First-principles data

Rb2Ca2SbBi (space group P4mm, no. 99), on the lattice of K2Ca2SbBi
functional: hybrid DFT (HSE06)
calculated energy band gap: 1.95 eV

Cd3Zn2Se3STe (space group Cm, no. 8), +2% uniaxial strain along [010]
functional: hybrid DFT (HSE06)
calculated minimum direct energy gap: 1.421 eV
strain energy: 1.812 meV/atom
uniaxial stress (tension positive): 1.076 GPa

Sc2HfInC (space group P4/mmm, no. 123), +1% uniaxial strain along [110]
functional: HISS+SOC
mean atomic volume: 18.4 Å³ per atom

In3N2P (space group P3m1), +1% uniaxial strain along [11-20]
functional: DFT (LDA)
near-Fermi-level density of states (DOS, window half-width ≈ 0.4 eV): 0.073 states/eV per atom

Ca4Mg2SbAsBi2 (space group Cm, no. 8)
functional: PET-MAD-S 1.6 (machine-learned potential)
bulk modulus B: 37 GPa

TaRh2B4 (space group Immm, no. 71), +1.5% uniaxial strain along [001]
functional: SevenNet-0 (machine-learned potential)
remark: doubtful: it relaxed to a cell whose proportions differ from the given one's by over 8%
lowest zone-center optical phonon frequency (negative if imaginary): -149.3 cm^-1

LaScCo4Ni2C2 (space group I4/mmm, no. 139)
functional: DFT (PBEsol)
formation energy from the elements: -0.15 eV atom⁻¹

ordered Zr0.25Ti1.75N (space group Imm2, no. 44)
functional: DFT (r2SCAN)
average distance d_avg from Ti to the 3 nearest atoms: 2.086 Å

YLuCo2C2 (space group Fmmm, no. 69)
functional: DFT (r2SCAN)
average distance d_avg from Lu to the 4 nearest atoms: 2.455 Å

MgZrN2 (space group I4_1/amd, no. 141)
functional: PET-OMat-S (machine-learned potential)
remark: without LO-TO splitting
highest phonon wavenumber at q = 0 (without LO–TO splitting): 523 cm^-1

spinel CdAl2O4 (space group Fd-3m)
functional: DFT (r2SCAN)
average high-frequency dielectric constant: 3.441
long-wavelength refractive index n∞ averaged over polarisation directions: 1.855
optical anisotropy Δn (ne − no): 0.000

In3AlN2P2 (space group Cm)
functional: hybrid DFT (HSE06)
calculated energy band gap: 0.32 eV

LaSc2Ni (space group P4/mmm, no. 123)
functional: r2SCAN+rVV10
mean atomic volume: 22.5 Å³ per atom

Cu2ZnGeTe4 (space group I-42m, no. 121), -3% uniaxial strain along [110]
functional: MACE-MPA-0 (machine-learned potential)
strain energy: 3.930 meV/atom
uniaxial stress (tension positive): -1.468 GPa

NbW3CN3 (space group P-6m2, no. 187)
functional: PET-OMAD-S (machine-learned potential)
mean atomic volume: 10.3 Å³ per atom

MnRu2Al (space group R-3m)
functional: hybrid DFT (HSE06)
mean atomic volume: 13.3 Å³ per atom

SrMnGe (space group P4/nmm, no. 129), +2% uniaxial strain along [001], other dimensions held
functional: WC
net magnetic moment μ: 0.72 μ_B/atom

HfPdZn2 (space group F-43m, no. 216)
functional: hybrid DFT (HSE06)
near-Fermi-level density of states (DOS, window half-width ≈ 0.2 eV): 0.303 states/eV per atom
⟨vF⟩: 6.181 10⁵ m/s
polycrystalline shear modulus in the Voigt-Reuss-Hill approximation: 31.69 GPa
E_Hill: 88.02 GPa
C11: 145.9 GPa
C12: 124.6 GPa

Ti2HgCl4 (space group C2/m, no. 12), at 1.5 GPa
functional: PET-OMAD-S+D3(BJ) (machine-learned potential)
remark: without LO-TO splitting
highest phonon wavenumber at q = 0 (without LO–TO splitting): 397 cm^-1

GeGaSbSe (space group P3m1)
functional: rVV10
polycrystalline shear modulus in the Voigt-Reuss-Hill approximation: 18.34 GPa
E_Hill: 46.27 GPa
C11: 80.13 GPa
C12: 20.76 GPa
C13: 21.61 GPa
C33: 31.73 GPa

B1 barium monotelluride
functional: rev-vdW-DF2
calculated energy band gap: 1.54 eV

antiperovskite Ca3SnO (space group Pm-3m, no. 221), +2.25% biaxial strain in the (110) plane
functional: hybrid DFT (HSE06)
density: 3.626 g/cc
mean NN distance: 2.631 Å
shortest Sn–X distance (X in the first shell): 3.388 Å
distance from Sn to its farthest first-shell neighbor: 3.490 Å
out-of-plane strain normal to (110): -0.748 %

vanadium(IV) telluride (VTe2) (space group P-3m1, no. 164)
functional: hybrid DFT (HSE06)
near-Fermi-level density of states (DOS, window half-width ≈ 0.2 eV): 0.389 states/eV per atom
spin polarisation in the vicinity of the Fermi level: 36.49 %
largest local magnetic moment (spin contribution): 1.940 μ_B

AgAlSiS4 (space group I-4, no. 82)
functional: DFT (r2SCAN)
formation energy from the elements: -0.85 eV atom⁻¹

Rb2AsCl5 (space group I4mm, no. 107)
functional: DFT (PBEsol)
polycrystalline shear modulus in the Voigt-Reuss-Hill approximation: 6.86 GPa
E_Hill: 17.26 GPa
C11: 20.36 GPa
C12: 6.35 GPa
C13: 8.45 GPa

AuAsTe (space group Cm, no. 8)
functional: TM
remark: doubtful: it includes the strain energy of another functional's geometry
formation energy from the elements: 0.05 eV atom⁻¹

BiSb3S6 (space group Cm)
functional: rVV10
formation energy from the elements: -0.39 eV atom⁻¹

CaAg2 (space group Imma, no. 74), -3% biaxial strain in the (010) plane
functional: DFT (r2SCAN)
cell parameter a: 4.538 Å
lattice parameter b: 7.490 Å
unit-cell edge length c: 7.870 Å
density: 6.352 g/cc
mean NN distance: 2.831 Å
shortest Ag–X distance (X in the first shell): 2.668 Å
experiment: CaAg2 (Imma): a = 4.68, b = 7.26, c = 8.14 Å (diffraction, on the paper's own axes)

BaMg3O4 (space group Pm-3m, no. 221)
functional: DFT (PBEsol)
formation energy from the elements: -2.15 eV atom⁻¹

Cd2Zn3Te5 (space group I-4m2)
functional: Stillinger-Weber (force field)
mean atomic volume: 30.5 Å³ per atom

SnZn4Se5 (space group Imm2, no. 44)
functional: hybrid DFT (HSE06)
calculated minimum direct energy gap: 1.723 eV

ZnHf4InC2 (space group P-6m2, no. 187), on the lattice of MgHf4InC2
functional: hybrid DFT (HSE06)
calculated energy band gap: 0.00 eV